Computed values

crystal  space group  case  theory  mean atomic volume [Å³/atom]  experimental value
K2TaVO6  P4/mmm  at 10 GPa  SevenNet-0 (machine-learned potential)  11.8  -
Li2SrGeS4  I-42m  +0.8% biaxial strain in the (001) plane  PET-MAD-S 1.6 (machine-learned potential)  21.2  unstrained Li2SrGeS4 (I-42m): volume = 20.73 Å³/atom (293 K, diffraction)
rock-salt strontium sulfide  -  +2% strain applied along the [001] axis  r2SCAN  28.0  unstrained SrS (Fm-3m): volume = 27.27 Å³/atom (diffraction)
Cd5SeTe4  I4/mmm  at 4 GPa  PBEsol  24.7  -
wurtzite SiGe  P6_3mc  -  optB88-vdW  22.1  -
TiO2  P3121  +0.5% uniaxial strain along [11-20]  PET-MAD-S 1.6+D3(BJ) (machine-learned potential)  19.6  unstrained TiO2 (P42/mnm): volume = 10.41 Å³/atom (diffraction)
Cd5Sn  R32  -1% biaxial strain in the (0001) plane  PBEsol  21.6  -
Pb4SnSe5  I4/mmm  -  PET-OMAD-S (machine-learned potential)  28.0  -